r2SCAN+rVV10 predicts that BaCu<sub>3</sub>LaSb<sub>4</sub>Th (space group No. 1) has a bulk modulus B of 73 GPa. DFT-r2SCAN gives PdSeSi (space group No. 29) a bulk modulus B of 115 GPa. DFT-r2SCAN predicts that Cu<sub>9</sub>LaZn<sub>4</sub> (space group No. 140) has a bulk modulus B of 118 GPa. DFT-r2SCAN gives MoO<sub>2</sub> (space group No. 88) a bulk modulus B of 285 GPa. DFT-r2SCAN gives Ca<sub>8</sub>Mg<sub>2</sub>NiPt (space group No. 115) a bulk modulus B of 31 GPa. r2SCAN+rVV10 gives Na3BiSe3 (space group Pnma) a bulk modulus B of 22 GPa. r2SCAN+rVV10 predicts that K11Bi5O12 (space group Cm) has a bulk modulus B of 32 GPa. DFT-r2SCAN gives ordered Hf<sub>0.5</sub>Zr<sub>2.5</sub>N<sub>2</sub> (space group No. 12) a bulk modulus B of 192 GPa. r2SCAN+U predicts that Ni3MnO6 (space group R3) has a bulk modulus B of 211 GPa. r2SCAN+U predicts that O<sub>6</sub>Pt<sub>2</sub>Ti (space group No. 150) has a bulk modulus B of 244 GPa. DFT-r2SCAN gives AlAs<sub>3</sub>Pt<sub>7</sub>Sr<sub>2</sub> (space group No. 119) a bulk modulus B of 137 GPa. DFT-r2SCAN predicts that AcAl<sub>2</sub>LaO<sub>6</sub> (space group No. 225) has a bulk modulus B of 207 GPa. As measured, Bi2SeTe2 (alloy, R-3m) has a bulk modulus of 38.3 GPa (synchrotron powder diffraction). r2SCAN+rVV10 gives tetradymite-type Bi<sub>2</sub>SeTe<sub>2</sub> a bulk modulus B of 30 GPa. DFT-r2SCAN predicts that Bi<sub>4</sub>InY<sub>3</sub> (space group No. 221) has a bulk modulus B of 55 GPa. r2SCAN+U predicts that Cu<sub>2</sub>HgO<sub>4</sub>Rb<sub>4</sub> (space group No. 14) has a bulk modulus B of 23 GPa. r2SCAN+rVV10 gives AsIn<sub>3</sub>Se<sub>3</sub> (space group No. 8) a bulk modulus B of 33 GPa. r2SCAN+rVV10 gives Na3Li2CaNbNiAs4 (space group P1) a bulk modulus B of 49 GPa. DFT-r2SCAN predicts that Ba<sub>3</sub>IrO<sub>9</sub>Sc<sub>2</sub> (space group No. 71) has a bulk modulus B of 143 GPa. r2SCAN+rVV10 predicts that ZrSnGe2Se6 (space group P312) has a bulk modulus B of 28 GPa. r2SCAN+rVV10 gives CdI2-type I<sub>2</sub>Mg (space group No. 164) a bulk modulus B of 18 GPa. DFT-r2SCAN predicts that TiCu5AgBe3 (space group P4mm, tetragonal) has a bulk modulus B of 141 GPa. DFT-r2SCAN predicts that Tb3Al (space group Pm-3m) has a bulk modulus B of 51 GPa. DFT-r2SCAN predicts that BGaP<sub>2</sub> (space group No. 115) has a bulk modulus B of 118 GPa. DFT-r2SCAN gives Al<sub>2</sub>Ba<sub>3</sub>Ga<sub>4</sub>O<sub>12</sub>SrTe (space group No. 8) a bulk modulus B of 79 GPa. r2SCAN+U gives CsFeF6 (space group R-3) a bulk modulus B of 16 GPa. DFT-r2SCAN gives Ni4SiB (space group P4/nbm) a bulk modulus B of 236 GPa. r2SCAN+U gives Co<sub>3</sub>Mn<sub>7</sub>O<sub>11</sub> (space group No. 4) a bulk modulus B of 122 GPa. r2SCAN+rVV10 gives Zn2AlAsSe2 (space group Cmc21) a bulk modulus B of 69 GPa. DFT-r2SCAN gives YRu2Ge2 (space group I4/mmm) a bulk modulus B of 147 GPa. r2SCAN+rVV10 predicts that Mo<sub>3</sub>O<sub>14</sub>V<sub>2</sub> (space group No. 143) has a bulk modulus B of 62 GPa. r2SCAN+rVV10 predicts that Be<sub>2</sub>HP (space group No. 26) has a bulk modulus B of 80 GPa. DFT-r2SCAN gives Mo3Re2Si3 (space group I4/m) a bulk modulus B of 280 GPa.